PBE+D3(BJ) gives AlLa3 in Pm-3m a volume per atom of 29.3 Å³/atom. PBE+D3(BJ) predicts that GaAlBAs3 in P63mc has a volume per atom of 17.9 Å³/atom. PET-OMat-S (machine-learned potential) predicts that Co3Mo3Ta2 in Amm2 (at 10 GPa) has a volume per atom of 13.9 Å³/atom. PET-OMat-S (machine-learned potential) predicts that Y6AlC2Pb in P4/mmm (-2% biaxial strain in the (001) plane) has a volume per atom of 22.7 Å³/atom. WC predicts that CoTiSi in Pnma has a volume per atom of 12.7 Å³/atom. PET-OMat-S (machine-learned potential) gives Cd3BiPAs2 in P-6m2 a volume per atom of 31.3 Å³/atom. DFT (PBEsol) gives MgCo3Ni3Sn6 in Cmm2 a volume per atom of 15.8 Å³/atom. DFT (PBE) gives PtSnTe4 in P2/m a volume per atom of 29.5 Å³/atom. DFT (PBE) predicts that SbAl3N2P2 in Pm (at 20 GPa) has a volume per atom of 12.9 Å³/atom. DFT (r2SCAN) gives SnGeSe2 in R-3m (+1% biaxial strain in the (0001) plane) a volume per atom of 24.9 Å³/atom. Experimentally, unstrained AlRu (Pm-3m) has a volume of 13.39 Å³/atom (diffraction). DFT (PBEsol) predicts that CsCl-type AlRu (-1% biaxial strain in the (001) plane) has a volume per atom of 13.1 Å³/atom. PET-OMat-S (machine-learned potential) gives Co2W in I4/mmm a volume per atom of 12.5 Å³/atom. PET-OMAD-S (machine-learned potential) predicts that Bi6GaIn5 in P-4m2 (+1.5% biaxial strain in the (100) plane) has a volume per atom of 28.7 Å³/atom. DFT (PBE) gives TiVHfN3 in P3m1 a volume per atom of 10.1 Å³/atom. DFT-LDA predicts that PbSi2S in Cm (at 3 GPa) has a volume per atom of 20.0 Å³/atom. DFT (PBEsol) predicts that PdZrTe2S2 in P2/m has a volume per atom of 22.1 Å³/atom. PET-OMat-S (machine-learned potential) predicts that Zn3CdSeSTe2 in Cm has a volume per atom of 27.1 Å³/atom. DFT (PBEsol) gives Na3Cl2Br in P-6m2 (+3% biaxial strain in the (0001) plane) a volume per atom of 24.7 Å³/atom. In experiments on ZnS (P63mc), the volume is 19.81 Å³/atom (diffraction). DFT (r2SCAN) predicts that hexagonal ZnS has a volume per atom of 19.6 Å³/atom. In the lab, AgI (P6mm) shows a volume of 34.45 Å³/atom (diffraction). PBE+D3(BJ) gives tetragonal AgI a volume per atom of 30.2 Å³/atom. DFT (PBE) predicts that Ni4N in Pm-3m (-0.5% biaxial strain in the (110) plane) has a volume per atom of 10.4 Å³/atom. DFT (PBE) gives NiCoZrSi2 in I-4m2 a volume per atom of 13.8 Å³/atom. PET-OMat-S (machine-learned potential) gives Al3Mn6TiAs3 in P-6m2 a volume per atom of 14.0 Å³/atom. DFT (PBE) gives TiBaO2S in Pmm2 a volume per atom of 18.3 Å³/atom. DFT-LDA gives NaZnCO3F in P-6m2 (at 6 GPa) a volume per atom of 10.0 Å³/atom. GFN1-xTB (tight binding) predicts that Al4SbPAs2 in Pm (+1.5% uniaxial strain along [001]) has a volume per atom of 22.5 Å³/atom. PBEsol+D3 predicts that Zn3Ba2As2O2 in I4/mmm has a volume per atom of 18.2 Å³/atom. SevenNet-0 (machine-learned potential) gives Sn4AuGd2 in P-4m2 a volume per atom of 26.9 Å³/atom. DFT (r2SCAN) gives PdPtSi2 in Pmc21 (+3.6% biaxial strain in the (010) plane) a volume per atom of 15.5 Å³/atom. When unstrained BiI3 (P-3) is measured, the volume is 41.94 Å³/atom (diffraction). PBE+D3(BJ) gives BiI3 in P-3 (+2.4% biaxial strain in the (0001) plane) a volume per atom of 47.0 Å³/atom. DFT (PBE) predicts that Co13Mn6Tm5C6 in P6/mmm has a volume per atom of 11.8 Å³/atom. Experiment gives TiO2 (P42/mnm) a volume of 10.41 Å³/atom (diffraction). DFT (r2SCAN) gives TiO2 in Fd-3m a volume per atom of 24.2 Å³/atom.